Q: What does r2SCAN meta-GGA give for Rb3NaAg2H6 (P-3m1)?
A: The atomic volume is 21.2 A^3/atom.

Task: estimate the r2SCAN meta-GGA result for Al2AuFe (P4/mmm, No. 123).
Answer: atomic volume 13.9 A^3/atom

Q: What does r²SCAN+rVV10 give for C14H15ClN2O2S (P-1, No. 2)?
A: The atomic volume is 10.1 A^3/atom.

Task: estimate the r2SCAN meta-GGA result for LaNiGa2 (Cmcm).
Answer: atomic volume 19.3 A^3/atom

Q: What does r2SCAN meta-GGA give for AcO9V3 (C2221, No. 20)?
A: The atomic volume is 17.1 A^3/atom.

Task: estimate the r2SCAN meta-GGA result for Au2BaSn2 (I4/mmm, No. 139).
Answer: atomic volume 26.8 A^3/atom
Experiment gives Au2BaSn2 (P4/nmm) a volume of 25.76 Å³/atom (273 K, diffraction).

Q: What does r²SCAN+rVV10 give for C16H12N2O4S (P-1)?
A: The atomic volume is 9.6 A^3/atom.

Q: What does r²SCAN+rVV10 give for Cu2ScTe3 (C2/m, No. 12)?
A: The atomic volume is 24.6 A^3/atom.

Q: What does r2SCAN meta-GGA give for AlScY (I4mm, No. 107)?
A: The atomic volume is 24.1 A^3/atom.

Task: estimate the r2SCAN meta-GGA result for BPt2Sc (P6222, No. 180).
Answer: atomic volume 15.1 A^3/atom

Task: estimate the r2SCAN meta-GGA result for BiFMoO4 (P21/c, No. 14).
Answer: atomic volume 15.2 A^3/atom

Task: estimate the r2SCAN meta-GGA result for AgSSc3 (Pnma, No. 62).
Answer: atomic volume 20.5 A^3/atom

Q: What does r2SCAN meta-GGA give for GaNiRuTi (F-43m, No. 216)?
A: The atomic volume is 13.3 A^3/atom.

Q: What does r²SCAN+rVV10 give for Cs4Ga2S5 (P-1, No. 2)?
A: The atomic volume is 32.1 A^3/atom.

Q: What does r2SCAN meta-GGA give for Ba2IrSr6 (Fm-3m, No. 225)?
A: The atomic volume is 52.2 A^3/atom.

Task: estimate the r2SCAN meta-GGA result for Mg2Ni3Sn (R-3m).
Answer: atomic volume 15.0 A^3/atom

Task: estimate the r2SCAN meta-GGA result for Zr4NiCu (P4/mcc).
Answer: atomic volume 18.7 A^3/atom

Task: estimate the r2SCAN meta-GGA result for Ba2CaSr9 (P4/mmm, No. 123).
Answer: atomic volume 57.9 A^3/atom

Task: estimate the r²SCAN+rVV10 result for C16H19BrFeO3 (P21).
Answer: atomic volume 9.3 A^3/atom

Q: What does r2SCAN meta-GGA give for OsSc2Tl (P4/mmm, No. 123)?
A: The atomic volume is 19.7 A^3/atom.

Task: estimate the r2SCAN meta-GGA result for CoSbTe (Pmn21, No. 31).
Answer: atomic volume 20.9 A^3/atom

Q: What does r²SCAN+U give for MgMn3NiO8 (R-3m, No. 166)?
A: The atomic volume is 10.8 A^3/atom.

Task: estimate the r²SCAN+U result for Ba2Fe3HO22P6 (P-1, No. 2).
Answer: atomic volume 12.8 A^3/atom

Task: estimate the r2SCAN meta-GGA result for FeRu2Zr3 (P4/mmm, No. 123).
Answer: atomic volume 17.0 A^3/atom

Q: What does r2SCAN meta-GGA give for Ag2V2O7 (C2/m)?
A: The atomic volume is 14.7 A^3/atom.

Task: estimate the r²SCAN+rVV10 result for Cu2K2SSe (Amm2, No. 38).
Answer: atomic volume 27.7 A^3/atom

Task: estimate the r2SCAN meta-GGA result for As2IrLa (Cmcm, No. 63).
Answer: atomic volume 21.0 A^3/atom

Q: What does r²SCAN+rVV10 give for TlSr2YBr8 (P2/m)?
A: The atomic volume is 36.5 A^3/atom.

Q: What does r²SCAN+U give for CaCs4O12Pu3 (R-3, No. 148)?
A: The atomic volume is 17.1 A^3/atom.

Q: What does r2SCAN meta-GGA give for Al3C3Ta4Zr2 (C2/c, No. 15)?
A: The atomic volume is 15.1 A^3/atom.

Task: estimate the r2SCAN meta-GGA result for Eu3GeO5 (Cmc21, No. 36).
Answer: atomic volume 14.9 A^3/atom

Q: What does r2SCAN meta-GGA give for AuDyGe (P63mc, No. 186)?
A: The atomic volume is 20.7 A^3/atom.
As measured, AuDyGe (P63mc) has a volume of 20.46 Å³/atom (diffraction).